Calculated properties

- SrBiFeTiO6 in R3: HSE06 (remark: not the ground state) elastic modulus C44 45.67 GPa, highest spin magnetic moment among all atomic sites 4.142 μ_B, polycrystalline Poisson's ratio ν (Hill average) 0.281, longitudinal wave velocity of the polycrystalline aggregate 5.408 km s⁻¹, transverse sound velocity vt of the polycrystalline aggregate 2.987 km s⁻¹, ΘD (elastic) 428.7 K
- NiIr7 in I4/mmm, on the lattice of NiCu7: MACE-MPA-0 (machine-learned potential) elastic modulus C44 405.8 GPa, polycrystalline Poisson's ratio ν (Hill average) 0.320, longitudinal wave velocity of the polycrystalline aggregate 7.485 km s⁻¹, transverse sound velocity vt of the polycrystalline aggregate 3.854 km s⁻¹, ΘD (elastic) 563.1 K
- Co2PdNi4 in I4mm: EAM (force field) elastic modulus C44 100.8 GPa, polycrystalline Poisson's ratio ν (Hill average) 0.325, longitudinal wave velocity of the polycrystalline aggregate 5.251 km s⁻¹, transverse sound velocity vt of the polycrystalline aggregate 2.672 km s⁻¹, ΘD (elastic) 393.7 K
- CdGa2GeAs4 in I-42m, on the lattice of CdGa2SnAs4: GGA-PBEsol elastic modulus C44 41.82 GPa, polycrystalline Poisson's ratio ν (Hill average) 0.229, longitudinal wave velocity of the polycrystalline aggregate 4.298 km s⁻¹, transverse sound velocity vt of the polycrystalline aggregate 2.549 km s⁻¹, ΘD (elastic) 286.0 K
- Ca3Ag2Al in P4/mmm: PET-OMat-S (machine-learned potential) elastic modulus C44 24.46 GPa, polycrystalline Poisson's ratio ν (Hill average) 0.283, longitudinal wave velocity of the polycrystalline aggregate 3.978 km s⁻¹, transverse sound velocity vt of the polycrystalline aggregate 2.188 km s⁻¹, ΘD (elastic) 245.8 K
- Lu2CN2O2 in P63/mmc: MACE-MPA-0 (machine-learned potential) (remark: doubtful: the cell is unstable against strain in DFT) elastic modulus C44 41.82 GPa, polycrystalline Poisson's ratio ν (Hill average) 0.341
- Bi6TeO12 in R-3: SevenNet-l3i5 (machine-learned potential) elastic modulus C44 27.43 GPa, polycrystalline Poisson's ratio ν (Hill average) 0.344, longitudinal wave velocity of the polycrystalline aggregate 3.764 km s⁻¹, transverse sound velocity vt of the polycrystalline aggregate 1.835 km s⁻¹, ΘD (elastic) 244.7 K
- Mg2Sc2Co in I4/mmm: PET-OMat-S (machine-learned potential) elastic modulus C44 43.00 GPa, polycrystalline Poisson's ratio ν (Hill average) 0.256, longitudinal wave velocity of the polycrystalline aggregate 5.349 km s⁻¹, transverse sound velocity vt of the polycrystalline aggregate 3.065 km s⁻¹, ΘD (elastic) 372.3 K
- MnNi2In3 in P4/mmm: MACE-MPA-0 (machine-learned potential) elastic modulus C44 52.60 GPa, highest Γ-point phonon frequency of the simulation cell 164.5 1/cm, polycrystalline Poisson's ratio ν (Hill average) 0.360, longitudinal wave velocity of the polycrystalline aggregate 3.894 km s⁻¹, transverse sound velocity vt of the polycrystalline aggregate 1.823 km s⁻¹, ΘD (elastic) 240.6 K
- NiIn2AlO6 in R3: CHGNet 0.3.0 (machine-learned potential) elastic modulus C44 47.23 GPa, polycrystalline Poisson's ratio ν (Hill average) 0.297, longitudinal wave velocity of the polycrystalline aggregate 5.428 km s⁻¹, transverse sound velocity vt of the polycrystalline aggregate 2.918 km s⁻¹, ΘD (elastic) 435.0 K
- SrLiP in P63/mmc, with the lattice vectors of SrLiAs: MACE-MPA-0 (machine-learned potential) elastic modulus C44 25.99 GPa, polycrystalline Poisson's ratio ν (Hill average) 0.211, longitudinal wave velocity of the polycrystalline aggregate 4.986 km s⁻¹, transverse sound velocity vt of the polycrystalline aggregate 3.019 km s⁻¹, ΘD (elastic) 344.9 K
- Lu3O4Br in P4/mmm: r²SCAN (remark: doubtful: the cell is unstable against strain in DFT) elastic modulus C44 3.06 GPa, polycrystalline Poisson's ratio ν (Hill average) 0.324
- GaSnBi in I4mm: PET-OMAD-S (machine-learned potential) elastic modulus C44 11.47 GPa, polycrystalline Poisson's ratio ν (Hill average) 0.436, longitudinal wave velocity of the polycrystalline aggregate 2.688 km s⁻¹, transverse sound velocity vt of the polycrystalline aggregate 0.904 km s⁻¹, ΘD (elastic) 104.8 K
- YS (yttrium monosulfide) in Fm-3m, with the lattice vectors of LaS: r²SCAN elastic modulus C44 19.08 GPa, polycrystalline Poisson's ratio ν (Hill average) 0.233, longitudinal wave velocity of the polycrystalline aggregate 4.257 km s⁻¹, transverse sound velocity vt of the polycrystalline aggregate 2.512 km s⁻¹, ΘD (elastic) 281.4 K [experiment: unstrained YS (Fm-3m): C44 30 GPa, Poisson's ratio 0.284 (single crystal, isotropic average of ultrasonic single-crystal elastic constants), Debye temperature 358 K (single crystal, calorimetric, low-temperature specific heat); unstrained YS (NaCl type, Fm-3m): longitudinal speed of sound 5794 m/s (polycrystal), transverse speed of sound 3181 m/s (polycrystal)]
- Ca5Ga4Ge in P4/mmm: PET-OMat-S (machine-learned potential) (remark: doubtful: it relaxed to a cell whose proportions differ from the given one's by over 8%) elastic modulus C44 38.42 GPa, polycrystalline Poisson's ratio ν (Hill average) 0.226, longitudinal wave velocity of the polycrystalline aggregate 4.381 km s⁻¹, transverse sound velocity vt of the polycrystalline aggregate 2.606 km s⁻¹, ΘD (elastic) 295.1 K
- Cd3Mg5Se4Te4 in R3m: PET-OMat-S (machine-learned potential) elastic modulus C44 11.19 GPa, polycrystalline Poisson's ratio ν (Hill average) 0.345, longitudinal wave velocity of the polycrystalline aggregate 3.638 km s⁻¹, transverse sound velocity vt of the polycrystalline aggregate 1.768 km s⁻¹, ΘD (elastic) 187.3 K